MnReGe$_{2}$ in C2/m
functional: DFT-r2SCAN
calculated density: 10.37 g/cm³
energy relative to competing phases: 114 meV per atom
atomisation energy per atom: 4.60 eV per atom
density of states at the Fermi energy: 0.54 per eV per atom

MoMn3C in P-4m2
functional: DFT-r2SCAN
calculated density: 7.62 g/cm³
energy relative to competing phases: 242 meV per atom
atomisation energy per atom: 4.42 eV per atom
density of states at the Fermi energy: 0.44 per eV per atom

Mn$_{2}$MgNa$_{2}$P$_{2}$F$_{2}$ in Cmce
functional: DFT-r2SCAN
formation energy per atom: -1.8 eV per atom

MnLaSiO$_{5}$ in C2/c
functional: DFT-r2SCAN
volume per atom: 12 Å³/atom

Al$_{4}$Co$_{2}$Mn$_{2}$B in P4/mmm
functional: DFT-r2SCAN
largest local moment: 2.55 μB
saturation magnetisation μ_0M_s: 0.49 T
abs(P(E$_{F}$)): 25 %
energy change from FM to the most stable non-FM ordering: 28 meV per magnetic atom

Ga$_{5}$C$_{4}$ in P2$_{1}$/c
functional: DFT-r2SCAN
formation energy per atom: 0.1 eV per atom

Cr$_{3}$V$_{2}$Si in P2/m
functional: DFT-r2SCAN
calculated density: 6.41 g/cm³
energy relative to competing phases: 213 meV per atom
atomisation energy per atom: 4.16 eV per atom
density of states at the Fermi energy: 0.83 per eV per atom

HgGaTeSeBr in Cm
functional: DFT-HSE06
theoretical bandgap: 2.0 eV

In$_{3}$YO$_{6}$ in R$\bar{3}$
functional: DFT-r2SCAN
magnetization M: 0.0 μB per atom

half-Heusler SnNiZr in F$\bar{4}$3m
functional: DFT-r2SCAN
volume per atom: 19 Å³/atom
experimental value: volume 18.91 Å³/atom (diffraction)

Cs2TlGaO4 in I-4
functional: DFT-r2SCAN
formation energy per atom: -1.5 eV per atom

ScLaC$_{2}$ in C2/m
functional: r²SCAN+rVV10
calculated density: 4.86 g/cm³
energy relative to competing phases: 136 meV per atom
atomisation energy per atom: 6.30 eV per atom
density of states at the Fermi energy: 0.21 per eV per atom

ZnMgCa$_{2}$As$_{2}$Cl$_{2}$ in P3m1
functional: DFT-HSE06
theoretical direct band gap: 2.20 eV
calculated density: 3.08 g/cm³
energy relative to competing phases: 12 meV per atom

BeGeN$_{2}$ in Pna2$_{1}$
functional: DFT-r2SCAN
modulus of elasticity in shear: 157 GPa
Young's modulus of elasticity: 377 GPa

Ti$_{2}$MnGeO$_{6}$ in R$\bar{3}$
functional: r²SCAN+U
largest local moment: 4.14 μB
saturation magnetisation μ_0M_s: 0.00 T
energy change from FM to the most stable non-FM ordering: -28 meV per magnetic atom

Mo$_{2}$SbO$_{6}$ in P4$_{2}$/mnm
functional: r²SCAN+U
volume per atom: 12 Å³/atom